Simulation summary

DFT (PBEsol) predicts that Sr₂Hg₄TlIn (#166) (-3.6% uniaxial strain parallel to [0001]) has a calculated band gap of 0.0 eV.

r2SCAN meta-GGA gives ordered TaAs₀.₅P₀.₅ (#44) (+4.5% uniaxial strain parallel to [010]) a calculated band gap of 0.0 eV.

MS2 predicts that SiGe₂N₄ (#11) has a calculated band gap of 3.1 eV.

B3PW91 gives 2H-WSe₂ (#194) a calculated band gap of 1.8 eV. Experiment gives WSe2 (P63/mmc) a band gap of 1.16 eV (single crystal, indirect, photocurrent spectroscopy).

GLLB-SC predicts that CaMgTe2 (P3m1) (+2.4% biaxial strain in the (0001) plane) has a calculated band gap of 4.2 eV.

HSE06 hybrid DFT predicts that alpha-cristobalite SiO₂ (+6.75% shear deformation between [001] and [100]) has a calculated band gap of 7.5 eV. In the lab, unstrained SiO2 (amorphous, fused silica) shows a band gap of 8.9 eV.

RPBE predicts that Cd4SeTe3 (R3m) (at 4 GPa) has a calculated band gap of 0.6 eV.

LAK predicts that Nb3WSi2 (C2) has a calculated band gap of 0.0 eV.

DFT (PBE) gives MnSbO₃ (#15) (NM calculation) a calculated band gap of 0.0 eV.

PBE0 gives ordered In₀.₇₅Ga₀.₂₅N (#215) a calculated band gap of 1.7 eV.

HSE03 gives Cd₃BN₃ (#123) a calculated band gap of 0.0 eV.

DFT (PBEsol) gives GeZn₅O₆ (#156) a calculated band gap of 0.3 eV.

HSE06@PBE predicts that vacancy-ordered double perovskite Cs₂PtCl₆ (#225) (biaxial ε∥ = +0.75%, (001) plane) has a calculated band gap of 3.4 eV. When unstrained Cs2PtCl6 (Fm-3m) is measured, the optical gap is 2.16 eV (powder).

DFT (PBEsol) gives Zr₂CN (#123) ((001) plane strained biaxially by +2.4%, remaining dimensions unchanged) a calculated band gap of 0.0 eV.

r2SCAN meta-GGA predicts that ordered Sc₀.₃₇₅In₀.₂₅Al₀.₃₇₅N (#8) has a calculated band gap of 2.3 eV.

PBE0 predicts that RbCd₄P₃ (#166) has a calculated band gap of 1.2 eV.

HSEsol predicts that Ni₃SO₆ (#146) (remark: not the ground state) has a calculated band gap of 3.4 eV.

DFT (PBE) predicts that In₂AlPAs₂ (#119) has a calculated band gap of 0.4 eV.

DFT (PBE) gives SrPbZrTiO6 (F-43m) a calculated band gap of 2.5 eV.

PBE+D3(BJ) gives ordered HgSe₀.₅Te₀.₅ (#160) a calculated band gap of 0.0 eV.

DFT-LDA gives GaInSb2 (P3m1) a calculated band gap of 0.0 eV. Experimentally, Ga0.5In0.5Sb (alloy, F-43m) has a band gap of 0.43 eV.

DFT-LDA predicts that Mg₃SeTe₂ (#21) has a calculated band gap of 1.2 eV.

HSE06@PBE predicts that Ga₂AlN₃ (#156) (-3% uniaxial strain parallel to [112̄0]) has a calculated band gap of 3.6 eV. As measured, Ga2AlN3 (alloy, P63mc) has a band gap of 4.09 eV (film, photoluminescence peak).

DFT (PBEsol) predicts that Sb₂AlFeO₆ (#25) (remark: not the ground state; doubtful) has a calculated band gap of 0.3 eV.

DFT (PBEsol) gives Sn₄C₃Ge (#156) (biaxial ε∥ = +0.75%, (112̄0) plane) a calculated band gap of 0.0 eV.

HSE06 hybrid DFT predicts that Sb6TeSe5 (P3m1) (remark: doubtful: the step to a band edge, which was taken from another method's bands, may not hold here) has a calculated band gap of 0.3 eV.

HSE06@PBE predicts that B₆N₅As (#189) has a calculated band gap of 1.6 eV.

HSE06@PBE predicts that an atomically thin sheet of Hf₃S₅Te (+6% equibiaxial in-plane strain) has a calculated band gap of 2.4 eV.

r2SCAN0 predicts that YScGaN₃ (#44) (at the lattice parameters of YScInN₃) has a calculated band gap of 3.3 eV.

r2SCAN+D3(BJ)-ATM predicts that Sc₃GaO₆ (#146) (at 5 GPa) has a calculated band gap of 4.9 eV.

revTPSS predicts that BaSrZrSnO₆ (#216) (+3% uniaxial strain parallel to [001]) has a calculated band gap of 4.3 eV.

HSE06@PBE predicts that ordered GaTe₀.₅Se₀.₅ (#156) (at 2 GPa) has a calculated band gap of 0.9 eV. Experiment gives GaTe0.5Se0.5 (alloy, monoclinic, C2/m) a band gap of 1.8 eV (nanostructure, photoluminescence).